{"compound": "Ba2 O6 Sn1 Zr1", "space_group": "Fm-3m, cubic", "system": "Ga_Sn, 1 in 4", "method": "r2SCAN", "substitutional energy [eV]": 2.0}
{"compound": "(100)-oriented Au3 Cu2 Pd3 surface", "space_group": "Immm, orthorhombic", "system": "9.8 Å film", "method": "EAM (force field)", "specific surface energy [J/m2]": 1.4}
{"compound": "(10-10)-oriented Al3 Ir2 Ni1 Y3 surface", "space_group": "P-62m, hexagonal", "system": "6.0 Å film", "method": "r2SCAN", "mean nearest-neighbour (NN) spacing [Å]": 2.646, "z_max − z_min of the slab's atomic positions [Å]": 4.757, "smallest interatomic separation [Å]": 2.537}
{"compound": "Ga4 Rh5 Ti1", "space_group": "P4/mmm, tetragonal", "method": "PBEsol", "lowest optical phonon frequency at Γ (imaginary shown as negative) [cm⁻¹]": 52.53}
{"compound": "Si2 Ta5 V1", "space_group": "P-4m2, tetragonal", "method": "r2SCAN", "calculated electronic band gap [eV]": 0.0}
{"compound": "Ca2 Ge3 O8", "space_group": "C2/m, monoclinic", "method": "SevenNet-l3i5 (machine-learned potential)", "bulk elastic modulus [GPa]": 130}
{"compound": "H3 Li1 Mg1", "space_group": "R-3, rhombohedral", "system": "Co_Li, 1 in 8", "method": "r2SCAN+rVV10", "calculated widest DOS gap near the Fermi level EF [eV]": 2.392, "calculated energy gap between occupied and unoccupied states [eV]": 2.392}
{"compound": "Sr5Ge2Sb", "space_group": "Fmmm", "system": "neutral Ge vacancy, 32-atom cell", "method": "r2SCAN", "maximum change in position of a host atom [Å]": 0.139}
{"compound": "Ga1 In1 S1 Se1", "space_group": "P2/m, monoclinic", "system": "Mg_In, 1 in 8", "method": "PBEsol", "substitutional energy [eV]": -0.2}
{"compound": "A-type yttria", "system": "Ba_Y, 1 in 18", "method": "r2SCAN", "substitutional energy [eV]": 5.7}
{"compound": "Bi1 Cs1 S1 Te1", "space_group": "R3m, rhombohedral", "method": "LDA", "remark": "doubtful: it includes the strain energy of another functional's geometry", "ΔHf [eV per atom]": -0.7}
{"compound": "In3 Pd1 Rh2 Y3", "space_group": "P-62m, hexagonal", "method": "rev-vdW-DF2", "remark": "doubtful: it includes the strain energy of another functional's geometry", "ΔHf [eV per atom]": -0.8}
{"compound": "Sn1 Ti2", "space_group": "P63/mmc, hexagonal", "system": "Lu_Ti (11-fold site), 8.33% Lu", "method": "rMS-RPBEl", "remark": "doubtful: the average over energy may be far from the value at the Fermi level itself, and can even change the other way", "N(E) within ~0.4 eV of EF [states/eV per atom]": 0.925}
{"compound": "(100)-oriented Hf1 Pt1 Ru1 Si2 surface", "space_group": "I-4m2, tetragonal", "system": "5.9 Å film", "method": "r2SCAN", "work function φ [eV]": 4.7}
{"compound": "Ir1 Rh2 W1", "space_group": "Amm2, orthorhombic", "system": "V_Rh^{0} (site 3 of 3), 32-atom cell, from the pure elements", "method": "PET-OMAD-S (machine-learned potential)", "formation energy [eV]": 2.7}
{"compound": "Al2 As3 In3 P2", "space_group": "Imm2, orthorhombic", "method": "HSE06", "ΔHf [eV per atom]": -0.5}
{"compound": "tricopper silicide", "space_group": "C2/m, monoclinic", "system": "C_i^{0}, 32-atom cell", "method": "PBEsol", "N(E) within ~0.4 eV of EF [states/eV per atom]": 0.273}
{"compound": "δ-Pd2Al3", "space_group": "P-3m1", "system": "Lu substituting for Pd, 1 in 12", "method": "SOGGA", "N(E) within ~0.4 eV of EF [states/eV per atom]": 0.246}
{"compound": "(11-20)-oriented I6 Mn1 Sb1 Tl1 surface", "space_group": "P312, trigonal", "system": "7.5 Å film", "method": "HISS", "net spin moment [Bohr magnetons per atom]": 0.6}
{"compound": "Cd8 O15 Se1 Zn8", "space_group": "R3m, rhombohedral", "method": "HSE06", "calculated widest DOS gap near the Fermi level EF [eV]": 0.291, "calculated energy gap between occupied and unoccupied states [eV]": 0.291, "largest atomic spin magnetic moment [Bohr magnetons]": 0.000}
{"compound": "As2 Cr3 Fe3 Ge1", "space_group": "P31m, trigonal", "method": "HSE06", "N(E) within ~0.4 eV of EF [states/eV per atom]": 0.291, "near-EF spin polarization [%]": 15.65, "largest atomic spin magnetic moment [Bohr magnetons]": 3.620}
{"compound": "(11-20)-oriented Pb2 S2 Sn1 Te1 surface", "space_group": "P-3m1, trigonal", "system": "8.5 Å film", "method": "r2SCAN", "ionization energy [eV]": 4.6}
{"compound": "Br4 I2 K2 Te1", "space_group": "C2/m, monoclinic", "system": "V_I^{0}, 36-atom cell, from the pure elements", "method": "PBEsol+D3(BJ)", "remark": "doubtful: it includes the strain energy of another functional's geometry", "formation energy [eV]": 2.0}
{"compound": "antimony telluroiodide", "space_group": "C2/m, monoclinic", "method": "r2SCAN+D3(BJ)", "lattice parameter a [Å]": 13.86, "length of lattice vector b [Å]": 4.257, "unit-cell parameter c [Å]": 9.382, "experimental value": "a = 13.698, b = 4.229, c = 9.191 Å (monoclinic, single crystal, single-crystal XRD, on the paper's own axes)"}
{"compound": "Sn1 Zr2", "space_group": "P63/mmc, hexagonal", "method": "PBEsol", "remark": "without LO-TO splitting", "top zone-centre optical mode [cm⁻¹]": 223}
{"compound": "La1 Ni1 Rh1 Sb1 Sn1", "space_group": "Cmme, orthorhombic", "system": "Ge_Sb, 1 in 6", "method": "HSE06", "N(E) within ~0.4 eV of EF [states/eV per atom]": 0.427}
{"compound": "(110)-oriented L10 PdCd surface", "system": "4.2 Å film", "method": "mBEEF", "remark": "doubtful: it includes the strain energy of another functional's geometry", "specific surface energy [J/m2]": 0.9}
{"compound": "(010)-oriented Ag2 Cu3 In1 surface", "space_group": "Cm, monoclinic", "system": "4.6 Å film", "method": "r2SCAN", "work function φ [eV]": 4.3}
{"compound": "Ag7Al3", "space_group": "Pmm2", "method": "HSE06", "calculated electronic band gap [eV]": 0.0}
{"compound": "TiPd3", "space_group": "I4/mmm", "system": "neutral Pd vacancy (site 1 of 2), 32-atom cell", "method": "PBEsol", "N(E) within ~0.4 eV of EF [states/eV per atom]": 0.654}
{"compound": "As4 Ga5 Sb1", "space_group": "Cm, monoclinic", "system": "Pb_Ga (site 2 of 5), 1 in 15", "method": "PBEsol", "remark": "doubtful", "substitutional energy [eV]": 1.3}
{"compound": "CsBr3", "space_group": "Pnma", "system": "(001) surface, 14.3 Å film", "method": "PBEsol", "calculated electronic band gap [eV]": 2.3}